DFT results

Hf2SnSe6 in Immm, at 4 GPa by PBE => D(E) averaged from about 0.2 eV below to about 0.2 eV above EF 0.401 states/eV per atom
monoclinic InGa3Se4 in Cm, ε_[100] = +2.25%, uniaxial by PBE+D3 => electron effective mass 0.11 m_0
B2 TiZn in Pm-3m, -0.8% biaxial strain in the (001) plane by WC => E_strain 0.457 meV atom⁻¹, mean in-plane stress (negative in compression) -0.571 GPa
L12 Pd3Au, (110)-plane biaxial strain: +1% by r2SCAN (remark: without LO-TO splitting) => ω_max(Γ) 196 cm^-1
ZnHgBr4, sheet, +3.6% biaxial strain in its plane by PBEsol => harmonic mean of the directional hole effective masses 0.947 m_0, E_strain 13.68 meV atom⁻¹, avg. in-plane σ2D (tension > 0) 1.397 N/m
3C-GeC, ε_[111] = +3.6%, uniaxial by PET-OMAD-S (machine-learned potential) => lowest ω_opt(Γ) (< 0 if imaginary) 609.3 cm^-1
hexagonal Hf3C2 in P63/mmc, external pressure of 6 GPa by r2SCAN => volumetric change -3.662 %
cubic Cs2PbF6 in Fm-3m, at the lattice parameters of Cs2GeF6 by PBE => K0 19 GPa
BPS4 in I222, +3.6% biaxial strain in the (001) plane, other dimensions held by PBEsol+D3 (remark: without LO-TO splitting) => ω_max(Γ) 716 cm^-1
monoclinic Al4B3P7 in Cm, (001)-plane biaxial strain: +0.5% by PBE+D3 => computed minimum direct band gap 0.991 eV
monoclinic CoCuAl5 in Cm by EAM (force field) => V/N 15.2 A^3/atom
rhombohedral NiCu2Al in R-3m, ε_[0001] = +1.5%, uniaxial by EAM (force field) => E_strain 1.248 meV atom⁻¹, stress along the uniaxial loading direction (positive for tension) 2.093 GPa
tetragonal LaCo8Si5 in I4/mcm by PBE => computed k-mesh bandgap (can be wider than the actual bandgap, values under 0.1 eV given as 0) 0.00 eV
monoclinic BAl5P6 in Cm by PET-OMAD-S (machine-learned potential) (remark: without LO-TO splitting) => ω_max(Γ) 603 cm^-1
Mg3CdZn4O8 in Pm by PBE => V/N 12.8 A^3/atom
rock-salt PbTe by GW (G0W0 from LDA) => computed E_gap 1.06 eV; vs lab value: band gap = 0.32 eV (direct)
orthorhombic MoCoCu2 in Amm2, ε_[100] = +3%, uniaxial by PBE => longest Co–neighbour distance in the first coordination sphere 2.687 angstrom, average lateral strain -0.684 %
tetragonal ScNbO4 in P-4m2 by PBEsol => V/N 10.4 A^3/atom
rhombohedral Ga2AlInO6 in R3 by PBE0@PBE => computed minimum direct band gap 5.109 eV
rhombohedral CuAlF4 in R-3m by SevenNet-0 (machine-learned potential) => V/N 10.8 A^3/atom
orthorhombic YbScSi2 in Amm2, (100)-plane biaxial strain: +1.5% by MACE-MPA-0 (machine-learned potential) => V/N 20.7 A^3/atom
orthorhombic Rb2MnSe2 in Ibam, (100)-plane biaxial strain: +2.4% by PBE => total magnetic moment per atom 1.00 Bohr magnetons per atom
open-framework Si (Si24) in Cmcm by spline MEAM (force field) => V/N 21.0 A^3/atom; vs lab value: Si (Fd-3m): volume = 20.02 Å³/atom (298 K, diffraction)
rhombohedral GaAlB3N5 in R3m, (11-20)-plane biaxial strain: -0.75% by PBEsol => harmonic mean of the directional hole effective masses 0.982 m_0, E_strain 1.896 meV atom⁻¹, mean in-plane stress (negative in compression) -4.967 GPa
orthorhombic PbSe in Cmcm by r2SCAN+rVV10 => V/N 28.4 A^3/atom; vs lab value: PbSe (Fm-3m): volume = 28.45 Å³/atom (120 K, diffraction)
MnP-type NiSi in Pnma, external pressure of 10 GPa by PET-OMAD-S (machine-learned potential) (remark: without LO-TO splitting) => ω_max(Γ) 433 cm^-1; vs lab value: NiSi (Pnma): highest zone-centre phonon = 398 cm⁻¹ (film, Raman scattering at room temperature)
trigonal GeTi2C2Sn in P3m1 by LAK => D(E) averaged from about 0.2 eV below to about 0.2 eV above EF 0.345 states/eV per atom
ScSbSeTe2 in R3m by LDA => V/N 27.4 A^3/atom
In8P7As in R3, -3.6% uniaxial strain along [0001] by r2SCAN => E_strain 9.528 meV atom⁻¹, stress along the uniaxial loading direction (positive for tension) -3.495 GPa
tetragonal Sr2AuCrO4 in P4/mmm by PBE (remark: not the ground state; doubtful) => D(E) averaged from about 0.2 eV below to about 0.2 eV above EF 0.151 states/eV per atom, near-EF spin polarization 57.99 %
AuGaCl4 in C2/m by MACE-MPA-0+D3(BJ) (machine-learned potential) => V/N 25.2 A^3/atom
In2AlP2As in Imm2 by PBEsol => ΔHf -0.30 eV/atom